Calculated properties

NaLaSn₂O₆ [P4/mmm] was studied in MACE-MPA-0 (machine-learned potential), where its G_VRH equals 75.06 GPa, its Young's modulus (Voigt–Reuss–Hill average) equals 193.6 GPa, its C11 equals 280.2 GPa, its C12 equals 75.97 GPa, its C13 equals 99.45 GPa and its C33 equals 270.2 GPa.

ordered In₀.₄Ga₀.₄Al₀.₂P [C222] was studied in GFN1-xTB (tight binding), where its G_VRH equals 32.81 GPa, its Young's modulus (Voigt–Reuss–Hill average) equals 85.49 GPa, its max. Γ phonon freq. (computed cell) equals 387.7 cm⁻¹, its configurational energy (Imm2 ordering taken as zero) equals -3.820 meV/atom, its Poisson's ratio (Hill) equals 0.303 and its empirical Vickers hardness estimate equals 4.954 GPa.

Within DFT-PBEsol, rock-salt strontium telluride is found to have a G_VRH of 21.77 GPa, a Young's modulus (Voigt–Reuss–Hill average) of 54.27 GPa, a C11 of 86.25 GPa, a C12 of 10.37 GPa and a C44 of 14.75 GPa.

Within PET-OMat-S (machine-learned potential), ordered Ta₀.₅Nb₀.₅C [P4/mmm] is found to have a G_VRH of 166.9 GPa, a Young's modulus (Voigt–Reuss–Hill average) of 422.6 GPa, a C11 of 511.6 GPa, a C12 of 248.2 GPa, a C13 of 141.2 GPa and a C33 of 619.3 GPa.

Within PET-OMAD-S+D3(BJ) (machine-learned potential), CdI2-type tin diselenide is found to have a G_VRH of 20.62 GPa, a Young's modulus (Voigt–Reuss–Hill average) of 54.41 GPa, a C11 of 110.8 GPa, a C12 of 41.41 GPa, a C13 of 37.67 GPa and a C33 of 46.45 GPa.

Within SevenNet-0 (machine-learned potential), InAu₃O₂ [Pmma] is found to have a G_VRH of 15.66 GPa, a Young's modulus (Voigt–Reuss–Hill average) of 44.29 GPa, a Poisson's ratio (Hill) of 0.414, a longitudinal sound speed in the polycrystalline material of 3.082 km/s, a polycrystalline transverse sound velocity of 1.178 km/s and a Debye temperature Θ_D from the average sound velocity of 151.5 K.

Al3PAs2 [Cc] was studied in GFN1-xTB (tight binding), where its G_VRH equals 31.84 GPa, its Young's modulus (Voigt–Reuss–Hill average) equals 82.74 GPa, its max. Γ phonon freq. (computed cell) equals 406.9 cm⁻¹ and its configurational energy (Imm2 ordering taken as zero) equals -0.321 meV/atom.

Ca₂TiSnO₆ [P4/mmm] was studied in rigid-ion Morse (force field), where its G_VRH equals 98.54 GPa, its Young's modulus (Voigt–Reuss–Hill average) equals 247.2 GPa, its C11 equals 302.5 GPa, its C12 equals 104.3 GPa, its C13 equals 99.03 GPa and its C33 equals 300.7 GPa.

As measured, MnFeCoNi (Fm-3m) has a shear modulus of 77 GPa (polycrystal). Within PET-OMat-S (machine-learned potential), MnFeCoNi [P4mm] is found to have a G_VRH of 98.86 GPa, a Young's modulus (Voigt–Reuss–Hill average) of 209.9 GPa, a C11 of 246.4 GPa, a C12 of -69.67 GPa, a C13 of 44.90 GPa and a C33 of 195.6 GPa.

Within SevenNet-0 (machine-learned potential), ZrVN₂ [P6̄m2] is found to have a G_VRH of 90.93 GPa, a Young's modulus (Voigt–Reuss–Hill average) of 245.3 GPa, a C11 of 385.4 GPa, a C12 of 198.8 GPa, a C13 of 189.3 GPa and a C33 of 529.1 GPa.

lithium thioindate [P3m1] was studied in MACE-MPA-0 (machine-learned potential), where its G_VRH equals 14.98 GPa, its Young's modulus (Voigt–Reuss–Hill average) equals 39.23 GPa, its C11 equals 63.13 GPa, its C12 equals 33.83 GPa, its C13 equals 15.99 GPa and its C33 equals 55.14 GPa.

InGaN2 [P3m1] was studied in DFT-PBEsol, where its G_VRH equals 70.45 GPa, its Young's modulus (Voigt–Reuss–Hill average) equals 183.5 GPa, its C11 equals 249.8 GPa, its C12 equals 106.6 GPa and its C13 equals 93.84 GPa.

ZnSnPAs [P3m1] was studied in DFT (LDA), where its G_VRH equals 34.69 GPa, its Young's modulus (Voigt–Reuss–Hill average) equals 88.64 GPa, its C11 equals 129.5 GPa, its C12 equals 49.49 GPa, its C13 equals 26.32 GPa and its C33 equals 135.9 GPa.

Al₃P₂Sb [P3m1] (at the lattice parameters of Ga₃P₂Sb) was studied in PET-OMAD-S+D3(BJ) (machine-learned potential), where its G_VRH equals 32.65 GPa, its Young's modulus (Voigt–Reuss–Hill average) equals 86.11 GPa, its C11 equals 123.2 GPa, its C12 equals 60.62 GPa, its C13 equals 47.89 GPa and its C33 equals 154.6 GPa.

Experimentally, Si (Fd-3m) has a shear modulus of 63.7 GPa (300 K), a Young's modulus of 160 GPa (298 K), a C11 of 165.7 GPa (diamond cubic, single crystal, 300 K, picosecond acoustics phonon imaging), a C12 of 63.9 GPa (diamond cubic, single crystal, 300 K, picosecond acoustics phonon imaging) and a C44 of 79.6 GPa (cubic, single crystal, 298 K). Within DFT-PBEsol, silicon is found to have a G_VRH of 61.62 GPa, a Young's modulus (Voigt–Reuss–Hill average) of 151.7 GPa, a C11 of 156.7 GPa, a C12 of 62.40 GPa and a C44 of 73.69 GPa.

Within PET-OMat-S (machine-learned potential), TaWCo₆ [P6̄m2] is found to have a G_VRH of 123.6 GPa, a Young's modulus (Voigt–Reuss–Hill average) of 317.1 GPa, a C11 of 422.6 GPa, a C12 of 173.4 GPa, a C13 of 136.3 GPa and a C33 of 446.5 GPa.

Within DFT-PBE, Ga3PAs2 [P3m1] is found to have a G_VRH of 43.86 GPa, a Young's modulus (Voigt–Reuss–Hill average) of 107.5 GPa, a C11 of 130.9 GPa, a C12 of 36.51 GPa and a C13 of 28.40 GPa.

Ga₄Al₂P₃As₃ [Cm] was studied in PET-OMat-S (machine-learned potential), where its G_VRH equals 43.04 GPa, its Young's modulus (Voigt–Reuss–Hill average) equals 107.0 GPa, its Poisson's ratio (Hill) equals 0.242, its empirical Vickers hardness estimate equals 6.499 GPa, its longitudinal sound speed in the polycrystalline material equals 5.594 km/s and its polycrystalline transverse sound velocity equals 3.261 km/s.

α-cesium lead triiodide [Pm3̄m] was studied in DFT-PBE, where its G_VRH equals 6.93 GPa, its Young's modulus (Voigt–Reuss–Hill average) equals 17.98 GPa, its C11 equals 34.99 GPa, its C12 equals 4.62 GPa and its C44 equals 3.85 GPa.

In experiments on unstrained Rb2SnBr6 (Fm-3m), the C11 is 19 GPa (Brillouin scattering / ultrasonics), the C12 is 10.4 GPa (Brillouin scattering / ultrasonics) and the C44 is 8.4 GPa (Brillouin scattering / ultrasonics). vacancy-ordered double perovskite Rb2SnBr6 [Fm-3m] (on the lattice of K2SnBr6) was studied in DFT-PBEsol, where its G_VRH equals 7.57 GPa, its Young's modulus (Voigt–Reuss–Hill average) equals 19.55 GPa, its C11 equals 22.22 GPa, its C12 equals 12.36 GPa and its C44 equals 10.09 GPa.

Within PET-OMAD-S (machine-learned potential), In₃AsSb₂ [I4̄m2] is found to have a G_VRH of 21.63 GPa, a Young's modulus (Voigt–Reuss–Hill average) of 56.03 GPa, a C11 of 78.97 GPa, a C12 of 22.18 GPa, a C13 of 36.31 GPa and a C33 of 62.30 GPa.

Within r²SCAN+D3(BJ)-ATM, InAl₂P₂N [P3m1] (remark: doubtful: the cell is unstable against strain in DFT) is found to have a G_VRH of 32.03 GPa, a Young's modulus (Voigt–Reuss–Hill average) of 86.63 GPa, a C11 of 126.2 GPa, a C12 of 88.49 GPa, a C13 of 58.56 GPa and a C33 of 227.0 GPa.

In the lab, GaSb (F-43m) shows a shear modulus of 35.4 GPa (zincblende, isotropic polycrystal average), a Young's modulus of 76 GPa (cubic, 298 K), a C11 of 88.34 GPa (cubic), a C12 of 40.4 GPa (single crystal, 298 K, adiabatic) and a C44 of 43.3 GPa (zincblende, single crystal). gallium antimonide was studied in LAK, where its G_VRH equals 26.57 GPa, its Young's modulus (Voigt–Reuss–Hill average) equals 65.50 GPa, its C11 equals 62.52 GPa, its C12 equals 29.96 GPa and its C44 equals 36.90 GPa.

When FeCoNi (fcc, Fm-3m) is measured, the shear modulus is 62.1 GPa and the Young's modulus is 162.3 GPa (tensile test). FeCoNi [P3m1] was studied in PET-OMat-S (machine-learned potential), where its G_VRH equals 56.38 GPa, its Young's modulus (Voigt–Reuss–Hill average) equals 152.1 GPa, its C11 equals 289.3 GPa, its C12 equals 138.8 GPa, its C13 equals 84.39 GPa and its C33 equals 316.0 GPa.